DFT results

Calculations on trigonal Ba7ZnTa32O88 (barium zinc tantalum oxide) in P312 with HSE06 hybrid DFT yield a bandgap calculated with spin–orbit coupling (SOC) of 4.73 eV.
With r²SCAN+rVV10, we obtain for Tm3NiAl3Si2 in P-62m an E_form of -0.80 eV/atom.
Calculations on rhombohedral AgBiTe2 (silver bismuth telluride) in R-3m with HSE06 with spin-orbit coupling yield a difference between the direct and fundamental band gaps (HSE06+SOC) of 0.37 eV and a SOC-induced band gap narrowing (HSE06) of 0.15 eV.
With r²SCAN+rVV10, we obtain for Tb2TeSe2 in Immm an E_form of -2.01 eV/atom.
Calculations on the (110) surface of A15 Mo3Si in Pm-3n with r²SCAN+rVV10 yield a work function of 4.66 eV.
With r2SCAN meta-GGA, we obtain for the neutral V_O defect in orthorhombic Sr2Ga2O5 (strontium gallium oxide) in Pbca (O-rich growth conditions) a formation energy E_f of 4.38 eV.
With r2SCAN meta-GGA, we obtain for Al7C3N3 in P63mc a degree of elongation of the equilibrium particle shape of 1, an ECS flatness of 1.222, an area fraction of the dominant facet family in the Wulff shape of 60 %, a mean surface energy of the equilibrium morphology of 1.40 J/m^2 and a formation energy of a 5 nm nanoparticle of -0.623 eV/atom.
With r2SCAN meta-GGA, we obtain for the (1 1 1) facet of monoclinic Pd5Si2 (palladium silicide) in C2/c (remark: on (111), with the saddle 0.01 eV below the gas) a r2SCAN activation energy for H2 dissociation from the gas phase of 0 eV.
Calculations on antiperovskite Ca3GeN (treated as non-magnetic) with r2SCAN meta-GGA yield a volume of 22.0 Å3/atom. When Ca3GeN (Pm-3m) is measured, the volume is 21.53 Å³/atom (diffraction).
Calculations on the (0001) facet of trigonal GdHf2N3 (gadolinium hafnium nitride) in P-3m1 with r2SCAN meta-GGA yield a work function of 3.26 eV.
Calculations on Ru5Ir7 in Cm with r2SCAN meta-GGA yield a ρ_calc of 18.41 g/cc, a formation energy ΔE_cp relative to the most competing phases of 22 meV atom⁻¹, an atomization energy per atom of 6.81 eV/atom and a density of states at the Fermi level of 0.93 per eV per atom.
With r2SCAN meta-GGA, we obtain for trigonal La2Ga6Al intermetallic in P-3m1 a volume of 20.5 Å3/atom.
Calculations on orthorhombic Ca5Rh intermetallic in Pnma with r²SCAN+rVV10 yield a volume of 33.8 Å3/atom.
With HSE06 hybrid DFT, we obtain for CaMoO4 in C2/m an E_form of -2.52 eV/atom. Measurements on CaMoO4 (I41/a) find a formation enthalpy of -1541.4 kJ/mol, or -2.6626 eV/atom (single crystal, 298 K).
With r²SCAN+rVV10, we obtain for rhombohedral TiTaC2 (titanium tantalum carbide) in R-3m a volume of 10.6 Å3/atom.
With r2SCAN meta-GGA, we obtain for monoclinic Ag2HgSnTeSe3 in Cm a shear modulus of 13 GPa and an elastic modulus (E) of 35 GPa.